crystal; symmetry; system; method; remark; result; experimental value
WC-type niobium nitride; P6̄m2; -; rev-vdW-DF2; without LO-TO splitting; top optical phonon 537 cm⁻¹; -
zirconium nitride bromide; -; 2D slab, +2% equibiaxial in-plane strain; DFT-PBEsol; -; theoretical band gap 1.62 eV; -
Co₇LiO₈; R3̄m; -; DFT-PBE; -; energy of formation -0.78 eV per atom; -
Ca₂Cu; Pnma; -; DFT-PBEsol; -; "lattice constant a 5.942 Å; lattice constant b 4.107 Å; lattice constant c 14.26 Å; density 2.743 g/cm³; mean distance to the nearest neighbour 2.796 Å; shortest distance from Ca to its first shell of neighbours 2.939 Å"; -
tin nitride; I4̄3d; -; revPBE+D3(BJ); -; mean electron mass 0.17 electron masses; -
Ga₅P₄Pb; R3m; -; SevenNet-0 (machine-learned potential); -; lowest optical phonon at the zone centre (negative if imaginary) 21.07 cm⁻¹; -
Cu2SeTe; P-6m2; +1.6% uniaxial strain along [0001], other dimensions held; DFT-PBEsol; -; lowest optical phonon at the zone centre (negative if imaginary) 87.82 cm⁻¹; -
CaBe2Ge2-type As₂LaNi₂; -; under biaxial strain of -3.6% in the (001) plane; DFT-PBE; -; volume 16.8 Å³ per atom; -
Mg₂O₃Zn; P3̄m1; +2% uniaxial deformation along [0001]; revPBE+D3(BJ); -; mean electron mass 0.31 electron masses; -
GeO₄Ti; Cmmm; in the unit cell of SnGeO₄; MACE-MPA-0 (machine-learned potential); -; "shear modulus (Hill average) 91.74 GPa; Young's modulus (Hill average) 224.7 GPa; Poisson's ratio (Hill average) 0.225; longitudinal speed of sound in a polycrystal 7.502 km/s; transverse speed of sound in a polycrystal 4.471 km/s; elastic Debye temperature 660.0 K"; -
HfMo₂N₃; Cm; -; DFT-PBEsol; -; "density 10.96 g/cm³; mean distance to the nearest neighbour 2.166 Å; lattice constant a 12.44 Å; lattice constant b 2.931 Å; lattice constant c 7.591 Å; β of the conventional cell 115.4 °"; -
Fe5NiO8; R-3m; -; MACE-MPA-0 (machine-learned potential); not the ground state; volume 11.2 Å³ per atom; -
nickel indium sulfide thiospinel; -; -; HSEsol; -; theoretical band gap 0.00 eV; -
ordered SnSe₀.₅Te₀.₅; Cm; -; DFT-PBEsol; -; volume 28.6 Å³ per atom; -
AuInSe2; -; sheet; DFT-PBE; -; electron affinity 4.46 eV; -
ordered Ga₀.₅Al₁.₅O₃; R3; -; GW (G₀W₀@PBE); -; theoretical band gap 7.80 eV; Ga0.5Al1.5O3 (alloy, R-3c): band gap 7.88 eV (film, XPS energy-loss onset)
ordered CdS₀.₂Se₀.₈; R3m; -; DFT-PBEsol; -; theoretical smallest direct gap 0.498 eV; -
NiPt₂RuSi₄; Pm; under 12 GPa; DFT-PBE; -; "lattice constant a 5.468 Å; lattice constant b 3.212 Å; lattice constant c 6.102 Å; density 10.26 g/cm³; mean distance to the nearest neighbour 2.366 Å"; -
Co₇Mo₃Ti₃; R3m; under biaxial strain of +1.5% in the (112̄0) plane; DFT-PBEsol; -; "lattice constant c 25.41 Å; density 8.614 g/cm³; mean distance to the nearest neighbour 2.447 Å; shortest distance from Co to its first shell of neighbours 2.322 Å; longest distance from Co to its first shell of neighbours 2.877 Å; strain normal to the (11-20) plane -1.052 %"; -
Co₅NbTa₂Ti₂; P4/mmm; under biaxial strain of -1.5% in the (110) plane; DFT-r2SCAN; -; density of states within about 0.2 eV of the Fermi level 1.089 states/eV per atom; -
BaF₆Te; Fdd2; +2% uniaxial deformation along [010]; PET-OMat-S (machine-learned potential); -; volume 17.5 Å³ per atom; unstrained BaF6Te (Fdd2): volume 16.11 Å³/atom (diffraction)
Ca₃Cl₂Cu₂O₄; I4/mmm; +1.2% uniaxial deformation along [001]; r2SCAN+D3(BJ)-ATM; -; density of states within about 0.4 eV of the Fermi level 0.137 states/eV per atom; -
fcc cobalt; -; -; DFT-PBE; -; volume 10.8 Å³ per atom; volume 11.17 Å³/atom (diffraction)
ordered Ge₁.₅Si₁.₅N₄; R3; under biaxial strain of -1% in the (0001) plane; DFT-PBE; -; strain normal to the (0001) plane 0.483 %; -